{"formula": "Ta2Co", "sg": "I4/mcm", "case": "-1% biaxial strain parallel to (110)", "xc": "HSE06", "volume per atom [Å3/atom]": 15, "experimental value": "unstrained Ta2Co (I4/mcm): volume = 15.49 Å³/atom (diffraction)"}
{"formula": "GaAl2P2As", "sg": "I-4m2", "case": "+3% biaxial strain parallel to (001)", "xc": "r²SCAN+D3(BJ)", "volume per atom [Å3/atom]": 22}